We ran HSE06+D3 on BiAuSCl2 [No. 63] (ISPIN = 1) and found that its calculated smallest direct gap is 2.26 eV and its mass density is 7.23 g/cc. We ran r2SCAN+rVV10 on TlReSe2 [No. 146] and found that its magnetic moment per atom is 0.00 Bohr magnetons per atom. We ran r2SCAN on Rb4Au7Sn2 [No. 166] and found that its V/N is 30.4 Å3/atom. As measured, Rb4Au7Sn2 (R-3m) has a volume of 29.88 Å³/atom (diffraction). We ran r2SCAN on MgSnN2 [I-42d] and found that its mass density is 5.09 g/cc, its formation energy with respect to competing phases is 21 meV per atom and its cohesive energy of the solid is 4.12 eV per atom.